Calculated properties

In4Ni4BiSb3 in No. 215 was studied in LDA, where its density of states within about 0.4 eV of the Fermi level equals 0.440 states/eV per atom.

ZrZnGa2 in No. 123 was studied in r2SCAN, where its lowest optical phonon at the zone centre (negative if imaginary) equals 118.9 cm⁻¹.

SrTiO3 in No. 11 (uniaxial [001] strain of -3%) was studied in HLE16, where its theoretical smallest direct gap equals 3.889 eV. Experimentally, unstrained SrTiO3 (cubic perovskite) has a smallest direct gap of 3.75 eV (298 K, Gamma-Gamma).

Within r2SCAN, Ir2MnGa in No. 123 (remark: without LO-TO splitting) is found to have a highest zone-center phonon frequency of 280 cm-1.

rhombohedral perovskite LaAlO3 (uniaxial [1-100] strain of +1.2%) was studied in HSE06, where its theoretical band gap equals 5.02 eV. Measurements on unstrained LaAlO3 (perovskite, R-3c) find a band gap of 5.6 eV.

RbCs2As in No. 225 was studied in LDA (remark: doubtful: the gap is so narrow that the bands may be inverted), where its hole mass (harmonic mean over directions) equals 0.754 m_e.

Sn2Cd2SeTe3 in No. 160 was studied in LDA, where its density of states within about 0.2 eV of the Fermi level equals 0.238 states/eV per atom.

RbHgScF6 in No. 149 was studied in r2SCAN, where its static dielectric constant equals 7.6.

Ag3VTe4 in No. 215 (-1% equibiaxial strain in (110)) was studied in r2SCAN (remark: without LO-TO splitting), where its highest zone-center phonon frequency equals 260 cm-1.

Within r2SCAN+rVV10, θ-MnN in I4/mmm (-1.5% uniaxial strain along [110]) is found to have a density of states within about 0.4 eV of the Fermi level of 0.300 states/eV per atom, a largest spin moment on one atom of 3.407 μB, an energy relative to the unstrained cell of 1.845 meV/atom and a uniaxial stress, positive in tension of -4.735 GPa. As measured, unstrained MnN (theta-MnN, tetragonally distorted NaCl type, I4/mmm) has an ordered moment of 3.3 μB (for Mn, 300 K, neutron powder diffraction).

Within PBEsol, ScInAl2N4 in No. 8 is found to have a mean electronic relative permittivity of 7.404, a long-wavelength refractive index (mean over directions) of 2.721 and a lowest optical phonon at the zone centre (negative if imaginary) of 134.3 cm⁻¹.

CsLiCdTe2 in No. 119 was studied in LDA (remark: doubtful: it includes the strain energy of another functional's geometry), where its formation energy equals -0.88 eV/atom.

Within r2SCAN, NbVO5 in No. 40 (+3.6% equibiaxial strain in (001)) is found to have a static dielectric constant of 12.3.

LiNbRhGa in F-43m was studied in PBEsol (remark: doubtful), where its static dielectric constant equals 38.5.

Within PBEsol, Ru2CO in No. 141 is found to have a density of states within about 0.2 eV of the Fermi level of 0.938 states/eV per atom.

Within r2SCAN+rVV10, Y2MnRe3Al4C2 in Fmmm (on the lattice of Y2MnFe3Al4C2) is found to have a density of states within about 0.4 eV of the Fermi level of 0.414 states/eV per atom, a spin polarisation near the Fermi level of -0.48 % and a largest spin moment on one atom of 1.569 μB.